Simulation summary

At the PBEsol level, rutile-type O2Zr (window: 120 400) shows a dS/dΩ of the strongest Raman line within 120–400 cm⁻¹ of 0.0 10⁻⁹ per cm and steradian, a combined scattering efficiency of all Raman peaks from 120 to 400 cm⁻¹ (longitudinal optical phonons omitted) of 0.0 10⁻⁹ per cm and steradian and a highest Γ-point phonon frequency without LO–TO splitting of 767 1/cm. As measured, O2Zr (monoclinic, P21/c) has a highest zone-centre phonon of 753 cm⁻¹ (powder, Raman spectroscopy).